Simulation summary

Task: estimate the DFT-PBEsol result for Cu3S5Sc3Se in P31m.
Answer: calculated smallest direct gap 0.387 eV

Task: estimate the rVV10 result for AsBi3Se6 in R3m (+1% biaxial strain parallel to (0001)) (remark: doubtful: the gap is so narrow that the bands may be crossed or inverted).
Answer: calculated smallest direct gap 0.084 eV

Q: What does DFT (LDA) give for AgBr2Cs in P4/nmm?
A: The calculated smallest direct gap is 1.694 eV.

Task: estimate the mBJ result for F2LaS2Sb in Pmn2_1 (+0.75% biaxial strain parallel to (001)).
Answer: calculated smallest direct gap 2.469 eV

Q: What does DFT-HSE06 give for chalcopyrite silver gallium ditelluride (+1.5% biaxial strain parallel to (110))?
A: The calculated smallest direct gap is 1.141 eV, the strain energy per atom is 3.370 meV atom⁻¹ and the mean biaxial stress (tension positive) is 1.152 GPa.
Experimentally, unstrained AgGaTe2 (I-42d) has a band gap of 1.32 eV.

Task: estimate the DFT (LDA) result for Y2SiMoO8 in I-4 (-1.2% biaxial strain in the (001) plane).
Answer: calculated smallest direct gap 2.507 eV

Q: What does HSE06+D3(BJ) give for CO2 in R-3c?
A: The calculated smallest direct gap is 8.500 eV.

Q: What does HSE12 give for ordered Cs0.5K0.5Br in R-3m (at 3 gigapascals)?
A: The calculated smallest direct gap is 6.208 eV.

Task: estimate the GW (G0W0@r2SCAN) result for ZnO in F-43m (-2.4% uniaxial strain along [001]).
Answer: calculated smallest direct gap 2.261 eV
In experiments on unstrained ZnO (zinc blende, F-43m), the band gap is 3.27 eV.

Q: What does DFT-HSE06 give for tetragonal strontium titanium oxide?
A: The calculated smallest direct gap is 3.374 eV.
Measurements on SrTiO3 (I4/mcm) find a band gap of 3.26 eV (perovskite, single crystal, 3 K, optical absorption).

Task: estimate the DFT-r2SCAN result for Nb2O8SrTi in C2/m.
Answer: calculated smallest direct gap 3.390 eV

Task: estimate the DFT-r2SCAN result for KHS (potassium bisulfide) in I4mm.
Answer: calculated smallest direct gap 3.380 eV

Q: What does DFT-HSE06 give for Ca2O6SrW in C2/m?
A: The calculated smallest direct gap is 4.457 eV, the polycrystalline shear modulus in the Voigt-Reuss-Hill approximation is 45.67 GPa, the Young's modulus (Voigt–Reuss–Hill average) is 120.8 GPa, the ν (Hill average) is 0.323, the longitudinal sound speed in the polycrystalline material is 5.741 km s⁻¹ and the speed of sound (shear waves, polycrystal) is 2.936 km s⁻¹.

Task: estimate the DFT-r2SCAN result for BaCu2O2 in I4_1/amd.
Answer: calculated smallest direct gap 1.650 eV

Task: estimate the B1WC result for GaIn5S3Se3 in P3m1.
Answer: calculated smallest direct gap 1.391 eV

Task: estimate the revM11 result for isokite (CaFMgO4P).
Answer: calculated smallest direct gap 13.54 eV

Task: estimate the DFT-r2SCAN result for GaInN2 in Pmn21 (on the lattice of ScInN2).
Answer: calculated smallest direct gap 0.192 eV
Measurements on In0.5Ga0.5N (alloy, wurtzite, P63mc) find a band gap of 1.75 eV (film, 295 K, optical absorption).

Q: What does HSE06+D3 give for ClGaSe in P2_1/m?
A: The calculated smallest direct gap is 3.560 eV.

Task: estimate the DFT-HSE06 result for ordered Mg0.2Zn0.8Se0.6Te0.4 in Cm (+1% biaxial strain parallel to (001)).
Answer: calculated smallest direct gap 2.201 eV

Q: What does DFT-HSE06 give for Be2GeP4Ti in I-4 (in the Be2GeSiP4 lattice)?
A: The calculated smallest direct gap is 1.935 eV.

Q: What does WC give for FrLuSe2 in P63/mmc?
A: The calculated smallest direct gap is 1.776 eV.

Q: What does evGW@r2SCAN give for Al2CNOY in R-3m (in the ScAl2CNO lattice)?
A: The calculated smallest direct gap is 1.895 eV.

Q: What does LAK give for AgSScSe in R3m?
A: The calculated smallest direct gap is 2.281 eV.

Task: estimate the DFT-HSE06 result for PbYAgS2Se in Cmcm (on the lattice of BaYAgS2Se).
Answer: calculated smallest direct gap 2.172 eV